Computed values

1. MoSe2Te2W [P3m1, #156], Bi at the Te position (Bi(Te)) (site 3 of 4), 1 of 12 replaced: rev-vdW-DF2 lattice constant a 3.413 Å, lattice constant c 27.23 Å, mean distance from the doped site to its 3 nearest neighbours 2.903 Å, change in volume per atom 0.060 %
2. GeN4Si2 [Cc, #9], neutral N vacancy (V(N)) (site 4 of 4), 28-atom supercell: SCAN calculated widest gap near the Fermi level 1.191 eV, calculated gap between filled and empty levels 0.817 eV
3. Ba2HfO6Ta [P4/mmm, #123], Cl at the O position (Cl(O)) (next to 1 Hf and 1 Ta), 1 of 18 replaced: DFT-PBE lattice constant a 4.160 Å, lattice constant c 8.653 Å, mean distance from the doped site to its 2 nearest neighbours 2.372 Å, change in volume per atom 3.765 %
4. Ge2PdPt [Pmn2_1, #31], (1 0 0)-oriented surface, slab thickness = 3.7 Å: DFT-r2SCAN (remark: doubtful: it includes the strain energy of another functional's geometry) surface energy 0.90 J/m2
5. CoSi3Th [I4mm, #107], As at the Si position (As(Si)) (5-fold site), 1 of 15 replaced: vdW-DF-cx (remark: doubtful: the average over energy may be far from the value at the Fermi level itself, and can even change the other way) density of states within about 0.4 eV of the Fermi level 0.389 states/eV per atom
6. TlInS2-II [R-3m], neutral In vacancy, 28-atom cell, from the pure elements: SevenNet-0 (machine-learned potential) formation energy 3.12 eV
7. GeMgN2 [R3m, #160]: DFT-PBEsol lattice constant a 3.199 Å, lattice constant c 16.20 Å
8. AlIn3P2Sb2 [Cm, #8]: DFT-PBE density 4.756 g/cm³, mean distance to the nearest neighbour 2.565 Å, lattice constant a 14.50 Å, lattice constant b 4.380 Å, lattice constant c 7.555 Å, β of the conventional cell 99.83 °
9. PtS4Te4Zr3 [Pm, #6], Br at the S position (Br(S)) (site 1 of 4), 1 of 8 replaced: DFT-r2SCAN density of states within about 0.4 eV of the Fermi level 0.215 states/eV per atom
10. NaPSn [P6_3mc, #186]: DFT-r2SCAN calculated band gap 0.92 eV [experimental value: optical gap 0.95 eV (from a Tauc plot for an indirect gap, at an unstated temperature, by diffuse reflectance)]
11. AlAsGaSb [P3m1, #156], (11-20)-oriented surface, slab thickness = 4.2 Å: MACE-MPA-0 (machine-learned potential) surface energy 0.44 J/m2
12. S2SeSn2Te [Cm, #8], two-dimensional crystal, 2 ML: DFT (LDA) (remark: doubtful) work function 5.64 eV
13. Ti4CN3 [R-3m], O substituting for N (site 2 of 2), 8.33% O: DFT-r2SCAN density of states within about 0.4 eV of the Fermi level 0.362 states/eV per atom
14. AlGa6InN8 [Cm, #8]: MS2 (remark: doubtful: it includes the strain energy of another functional's geometry) formation energy -0.48 eV/atom
15. GaIn4P5 [Cm, #8], neutral In vacancy (V(In)) (site 4 of 4), pure-element reservoirs, 30-atom supercell: RPBE (remark: doubtful: it includes the strain energy of another functional's geometry) formation energy 3.86 eV
16. CGe7Si8 [Amm2, #38], As at the Ge position (As(Ge)) (site 2 of 4), 7.14% As doping: DFT-r2SCAN lattice constant a 3.853 Å, lattice constant b 15.21 Å, lattice constant c 10.70 Å, mean distance from the doped site to its 4 nearest neighbours 2.405 Å, change in volume per atom -0.213 %